At the r2SCAN+rVV10 level, Dy3 Si4 Sr1 [P21/m] shows a G-modulus of 59 GPa and an elastic modulus of 142 GPa.
At the r2SCAN meta-GGA level, Ca2 Hf1 O4 [P4122] shows a mean atomic volume of 14.7 Å³ per atom.
At the r2SCAN meta-GGA level, La4V3O12(PO4) [P1] shows a hole self-trapping energy of 0.83 eV and a depth of the hole polaron level of 2.10 eV.
At the r2SCAN meta-GGA level, Ac1 Ge1 Sn1 [I41md] shows a mean atomic volume of 29.7 Å³ per atom.
According to r2SCAN+rVV10, As1 O3 Sb1 [Cc] has a mean atomic volume of 16.8 Å³ per atom. In the lab, As1 O3 Sb1 (P21/c) shows a volume of 16.33 Å³/atom (diffraction).
At the r2SCAN, against HSE06's band edges level, a Cl(i) center in enstatite (MgSiO3) shows a donor transition level below the conduction band minimum of 4.22 eV, a distance of the deepest charge transition level from the closer band edge of 2.55 eV and an acceptor CTL w.r.t. VBM of 2.55 eV.
According to r2SCAN+rVV10, the (001) surface of Ga1 In1 Te2 [P2/m] has a valence band maximum below the vacuum level of 5.22 eV.
At the r2SCAN meta-GGA level, Al4 Mg5 Na2 P8 [P1] shows a theoretical density of 2.21 g/cm3, an energy relative to the most stable decomposition products of 68 meV per atom and a cohesive energy Ec of 3.47 eV atom⁻¹.
According to r2SCAN+rVV10, As1 In1 O4 [Cmcm] has a CBM effective mass of 0.31 m_0.
At the r2SCAN meta-GGA level, Ge3 N8 Ti4 [R-3m] shows a formation energy per atom of -0.95 eV atom⁻¹.
According to the study of a defect (r2SCAN, against HSE06's band edges, with one trapped carrier's self-interaction removed), Sc on Hf's site in HfO2 [Pca21] has a defect formation energy for a midgap Fermi level, minimized over the allowed atomic chemical potentials of -0.32 eV.
According to r2SCAN+rVV10, Cu1 Li1 O16 P6 [P1] has a mean atomic volume of 11.7 Å³ per atom.
At the HSE06 hybrid DFT level, Al2 In4 O11 Si3 [P21212] shows a mean atomic volume of 16.9 Å³ per atom.
At the r2SCAN meta-GGA level, Ac1 B6 [P-6m2] (remark: the magnetic order is undecided) shows a largest site-resolved magnetic moment of 0.07 Bohr magnetons, a μ0M of 0.04 T and a modulus of the electron spin polarization P(EF) of 2 %.
According to r2SCAN+rVV10, Cr3 Ga4 Te12 Zn2 [C2/m] (remark: the magnetic order is undecided) has a magnetization M of 0.48 Bohr magnetons per atom.
According to r2SCAN+rVV10, Be2 Ge1 P4 Si1 [I-42m] has a G-modulus of 74 GPa and an elastic modulus of 178 GPa.
According to r2SCAN meta-GGA, Cs1 N4 Zr3 [R-3m] has a bulk modulus B of 149 GPa.
According to r2SCAN meta-GGA, the (100) surface of fcc Fe [Fm-3m] has a surface energy σ of 2.35 J m⁻². In experiments on Fe (γ, Fm-3m), the mean surface energy is 2.1 J/m² (polycrystal).
At the RPBE level, the (110) surface of Mg2RhAuSb2 [I-42d] shows a H adsorption energy (RPBE) of -0.22 eV.
At the r2SCAN meta-GGA level, GeRuIrTe3 [Pca21] shows a magnetization M of 0.00 Bohr magnetons per atom.
At the r2SCAN meta-GGA level, the (101) surface of Ir1 Zr1 [Cmcm] shows a surface energy σ of 1.87 J m⁻².
According to r2SCAN+rVV10, Ag2 Al1 Ga1 Te4 [I-4] has a hydrogenic donor ionization energy ED of 14.4 meV, a hydrogenic donor radius of 46.9 Å and an ε_static (point-charge screening) of 10.7.
According to r2SCAN meta-GGA, La1 Mo1 N3 [C2/c] has a theoretical density of 5.63 g/cm3, an energy relative to the most stable decomposition products of -10 meV per atom and a cohesive energy Ec of 5.89 eV atom⁻¹.
At the r2SCAN+D4 level, I2 Lu1 [P-3m1] shows a magnetization M of 0.00 Bohr magnetons per atom.
At the r2SCAN meta-GGA level, Be2 S1 Se3 Zn2 [Pmn21] shows a G-modulus of 42 GPa and an elastic modulus of 106 GPa.
At the r2SCAN meta-GGA level, the (114) surface of Pt4 Si1 [I41/amd] shows a surface energy σ of 1.72 J m⁻².
At the r2SCAN meta-GGA level, the (001) surface of W6Al4Ge3Si4 [I4/mmm] shows a work function φ of 4.71 eV.
At the r2SCAN meta-GGA level, Ga2 O4 Sr1 [Fd-3m] shows a theoretical density of 5.50 g/cm3 and a cohesive energy Ec of 4.92 eV atom⁻¹.
According to r2SCAN meta-GGA, the (100) surface of F3 La1 Mg2 O3 Sr1 [Pmc21] has a valence band maximum below the vacuum level of 3.80 eV.
At the the study of doping limits (r2SCAN, against HSE06's band edges) level, Ag2 O1 [Ibam] shows an E_CBM − E_pin for n-type doping of -0.23 eV.
According to r2SCAN meta-GGA, the (100) surface of Cd1 Pt1 [P4/mmm] has a surface energy σ of 1.31 J m⁻².
According to r2SCAN+rVV10, CuAu-ordered InAlAs2 [P-4m2] has a theoretical density of 4.80 g/cm3, an energy relative to the most stable decomposition products of 12 meV per atom and a cohesive energy Ec of 3.60 eV atom⁻¹.